schafarzikite-type MgSb2O4, Sn_Sb / r2SCAN, against HSE06's band edges / defect's acceptor level, above the valence-band top: 1.58 eV / defect's deepest level, from the nearer band edge: 1.58 eV / defect's classical barrier to capture: 0.48 eV
Be4MgN3 [P-3m1, trigonal] / HSE06 / calculated band gap: 0.40 eV
Th2Ge3Te [Ama2, orthorhombic] / r²SCAN / bulk modulus: 82 GPa
mercury(II) orthoborate [R-3c, rhombohedral] / evGW0 from r2SCAN / least direct gap by evGW0: 5.17 eV
magnesium bismuthate [I4/m, tetragonal] / r²SCAN / density: 6.26 g/cm³ / energy above competing phases: 98 meV/atom / cohesive energy: 3.89 eV/atom
PbSiC2 [Pna21, orthorhombic] / HSE06 with spin-orbit coupling / calculated band gap: 2.41 eV
Th3Co11B4 [P6/mmm] / r²SCAN / volume: 12.2 Å³/atom
(0001) LiCsB2C14 surface [P-6m2, hexagonal] / r²SCAN (remark: may be polar) / surface energy: 0.51 J/m2
lithium manganese(III) oxide [I41/a, tetragonal] / r2SCAN+U / density: 4.24 g/cm³ / energy above competing phases: 37 meV/atom; vs expt.: LiMnO2 (orthorhombic, Pmmn): density 4.2 g/cm³
BeZn3O4 [Pmn21, orthorhombic] / the study of doping limits (r2SCAN+rVV10, against HSE06's band edges) / p-type doping limit above the valence-band top: 0.10 eV / n-type doping limit below the conduction-band bottom: -0.93 eV
SrFe2As2 [I4/mmm], (001) surface / r²SCAN / surface energy: 0.70 J/m2
Sr2BiAlO6 [P21/c] / r2SCAN+rVV10 / net magnetic moment: 0.00 μB/atom
TaSc2S6 [P-31m, trigonal] / r2SCAN+D4 / volume: 21.3 Å³/atom
AlGa2N3 [Cmc21, orthorhombic] / r2SCAN+rVV10 / shear modulus: 119 GPa / Young's modulus: 299 GPa
Ca2Al2O5 [Pbam], element: O / r2SCAN, initial state alone / mean initial-state estimate of the O 1s binding energy: 526.56 eV / range of the initial-state estimates of O 1s over the sites: 0.20 eV
AlAsS4 [P-42c, tetragonal] / r²SCAN / calculated band gap: 2.44 eV
(211) AuPt4Fe5 surface [P4/m, tetragonal], slab: large / RPBE / adsorption energy of O by RPBE: 0.13 eV
Zr8Ba3N12 [P-3m1, trigonal] / r²SCAN / density: 6.32 g/cm³ / cohesive energy: 6.41 eV/atom / states at Fermi level: 0.17 per eV per atom
Nb6Ni16Ge3As4 [R-3m], (10-14) surface, no spin / r²SCAN / surface energy: 1.86 J/m2
Nb3Se4 [P63/m] / r²SCAN / volume: 22.0 Å³/atom; vs expt.: volume 21.48 Å³/atom (diffraction)
BiSc4NdSb4 [I4/m, tetragonal] / r²SCAN / bulk modulus: 66 GPa
Ag2SO2 [P213] / r²SCAN / formation energy: -0.69 eV/atom
Ru3Ba4O10 [Cmce, orthorhombic] / r²SCAN / bulk modulus: 108 GPa; vs expt.: bulk modulus 113.3 GPa (X-ray diffraction to 5.4 GPa)
Ti5CN3 [R3] / GGA-PBEsol / bulk modulus: 235 GPa
CoHfSi [Pnma, orthorhombic] / r²SCAN / largest atomic moment: 0.80 μB / magnetisation: 0.22 T / size of the spin polarisation at Fermi level: 16 % / lead of parallel spins over the best other order: 17 meV per magnetic atom
Nb3Ta2O12 [Pbcn, orthorhombic] / r²SCAN (remark: with most of the surface rearranged) / elongation of the equilibrium shape: 1.05 / flatness of the equilibrium shape: 1.13 / mean surface energy of the equilibrium shape: 0.72 J/m² / formation energy of a 5 nm particle: -2.751 eV per atom
Hf3Sr2N5 [R-3m, rhombohedral] / r²SCAN / density: 9.50 g/cm³ / energy above competing phases: 5 meV/atom / cohesive energy: 6.34 eV/atom / states at Fermi level: 0.15 per eV per atom
Ir5Nb3 [P4/mmm, tetragonal] / r²SCAN / shear modulus: 160 GPa / Young's modulus: 408 GPa
Sr7Sn23Sb2O32 [P1] / r²SCAN / formation energy: -1.73 eV/atom
(013) VAg2Cs4AsTe8 surface [P-1, triclinic] / r2SCAN+rVV10 / surface energy: 0.26 J/m2
Al4La [I4/mmm, tetragonal] / r²SCAN / root-mean-square Fermi velocity: 6.34 10⁵ m/s / plasma frequency along a: 4.89 eV / plasma frequency along b: 4.89 eV / plasma frequency along c: 5.29 eV
(100) NH4CdCl3-type strontium hafnium selenide surface / r2SCAN+rVV10 / surface energy: 0.70 J/m2